Simulation summary

## KAuCdS2 (P2/c)
DFT (r2SCAN) results
formation enthalpy: -0.86 eV/atom

## ScV2Ga4 (I4/mmm)
DFT (PBEsol) results
formation enthalpy: -0.47 eV/atom

## TiNbMn$_4$ (No. 216)
DFT (PBEsol) results
bulk modulus: 217 GPa

## MgZn3O4 (P3m1), +0.75% uniaxial strain along [0001]
DFT (r2SCAN) results
unit-cell edge length a: 3.242 Å
length of lattice vector c: 10.45 Å
density ρ: 4.968 g/cc
average distance from each atom to its closest neighbor: 1.974 Å
shortest Mg–X distance (X in the first shell): 1.962 Å
longest Mg bond length in the first coordination shell: 1.980 Å

## ZnCdSSe (Cm), +1% biaxial strain in the (001) plane
DFT (r2SCAN) results
calculated energy band gap: 1.59 eV
expt.: Cd0.5Zn0.5S0.5Se0.5 (wurtzite, P63mc): band gap = 2.45 eV (film, 300 K, optical transmission)

## NbRh$_2$Al (No. 123), on the lattice of MoRh2Al
DFT (LDA) results
N(E) within ~0.2 eV of E$_F$: 0.530 states/eV per atom
Fermi-surface average of v$_F$: 5.870 10⁵ m/s

## ZrSnS$_2$Te$_2$ (No. 156), -0.75% uniaxial strain along [11-20]
rVV10 results
calculated energy band gap: 0.00 eV

## ordered ZnS$_{0.25}$Se$_{0.75}$ (No. 121)
DFT (r2SCAN) results
volume: 21.9 Å³ per atom

## BaTe (No. 194)
DFT (r2SCAN) results
calculated lowest direct bandgap: 1.975 eV

## MnGaSn (No. 107)
DFT (r2SCAN) results
N(E) within ~0.4 eV of E$_F$: 0.504 states/eV per atom
largest local magnetic moment (spin contribution): 3.896 μ_B

## Mg2Cd2SeS3 (P1)
SCAN+rVV10 results
CBM effective mass: 0.21 mₑ

## Pt$_3$Pd$_2$ (No. 164)
EAM (force field) results
remark: without LO-TO splitting
highest phonon wavenumber at q = 0 (without LO–TO splitting): 187 cm⁻¹